compound  space group  case  observed  method  incompressibility [GPa]
C54 titanium disilicide  -  P = 8 GPa  TiSi2 (Fddd) at ambient pressure: bulk modulus = 148.9 GPa (single crystal, Hill average of Nakamura's measured elastic constants)  PBEsol  186
zinc-blende indium monoantimonide  F-43m  -  bulk modulus = 47 GPa (zincblende)  PET-OMAD-S (machine-learned potential)  49
magnesium germanium nitride  P3m1  -  -  LDA  139
In2BPAs2  I-4m2  -  -  SevenNet-0 (machine-learned potential)  59
ordered Al0.75Ga0.25P  P-43m  -  -  PET-OMAD-S (machine-learned potential)  82
cubic scandium(III) nitride  -  -  bulk modulus = 221 GPa (powder, synchrotron XRD in a diamond anvil cell to 53.9 GPa)  CHGNet 0.3.0 (machine-learned potential)  171
cubic zinc(II) sulfide  -  (001) biaxial strain, ε = -1.2%  unstrained ZnS (cubic, F-43m): bulk modulus = 78 GPa (polycrystal, 293 K, isotropic average from single-crystal data)  PBEsol  83
Na3OI  Pm-3m  -  -  PBEsol  32
alpha-elemental tin  -  (001) biaxial strain, ε = -1%  unstrained Sn (α (diamond cubic), Fd-3m): bulk modulus = 42.6 GPa  PBEsol  45
2H-SnS2  P-3m1  -2.25% uniaxial strain along [1-100]  SnS2 (berndtite, P-3m1): bulk modulus = 29 GPa (single crystal, linear P-V fit to 5 GPa, static compression)  PBE+D3(BJ)  37
elemental lead  Fm-3m  P = 2 GPa  Pb (fcc (cF4), Fm-3m) at ambient pressure: bulk modulus = 42 GPa (powder, 300 K, energy-dispersive XRD in diamond-anvil cell)  PBEsol  57
wurtzite zinc monoxide  -  -  bulk modulus = 143 GPa (hexagonal, polycrystal, 293 K)  PBEsol  146
delafossite YCuO2  R-3m  -  -  PBEsol  128
wurtzite indium mononitride  P63mc  -  bulk modulus = 125.5 GPa (wurtzite, fitted with unusually high pressure derivative 12.7, angle-dispersive X-ray diffraction)  PBEsol  136
NaNbS2  P63/mmc  -  -  PBEsol  83
fcc platinum  -  -  bulk modulus = 278 GPa (compressibility)  PBEsol  291